C10H14O4Pt (P-1, no. 2), at 3 GPa
functional: r²SCAN+rVV10
cell volume per atom: 7.8 Å^3/atom
measured: C10H14O4Pt (P-1) at ambient pressure: volume = 9.54 Å³/atom (200 K, diffraction)

Sr4Sn3O10 (I4/mmm, no. 139)
functional: PBEsol
cell volume per atom: 14.0 Å^3/atom

TlInCl6 (C2), -3.6% biaxial strain in the (001) plane
functional: rev-vdW-DF2
cell volume per atom: 25.8 Å^3/atom

Au2PdAg (Fm-3m, no. 225)
functional: AM05
cell volume per atom: 16.3 Å^3/atom

Cu7In (Fm-3m, no. 225)
functional: LDA
cell volume per atom: 12.1 Å^3/atom

MoCuAl2 (P4/mmm, no. 123), (100)-plane biaxial strain: -2.4%
functional: LDA
cell volume per atom: 13.2 Å^3/atom

RbAgBr3 (I4/m), +1% uniaxial strain along [100]
functional: PBEsol
cell volume per atom: 30.0 Å^3/atom

ordered V2In0.5Al0.5C (P-6m2, no. 187)
functional: SOGGA
cell volume per atom: 12.3 Å^3/atom

ordered HgGaS1.5Te0.5 (Pm, no. 6)
functional: PBEsol
cell volume per atom: 25.0 Å^3/atom

potassium metaniobate (KNbO3) (Pm-3m, no. 221), at 12 GPa
functional: HSE06
cell volume per atom: 12.0 Å^3/atom
measured: KNbO3 (P4mm) at ambient pressure: volume = 12.98 Å³/atom (diffraction)

ordered Sn0.25Ge0.75Te (R-3m, no. 166)
functional: r²SCAN
cell volume per atom: 28.0 Å^3/atom

CsTlF2 (Amm2)
functional: r²SCAN
cell volume per atom: 25.4 Å^3/atom

MnSn6 (Cmcm, no. 63)
functional: SevenNet-l3i5 (machine-learned potential)
cell volume per atom: 25.5 Å^3/atom

Y4As3 (R-3m, no. 166), at 4 GPa
functional: SevenNet-0 (machine-learned potential)
cell volume per atom: 25.0 Å^3/atom

BaPd2Si2 (P4/nmm, no. 129)
functional: PBEsol
cell volume per atom: 19.4 Å^3/atom

GaB4AsSb4 (R3m, no. 160)
functional: PBEsol
cell volume per atom: 18.8 Å^3/atom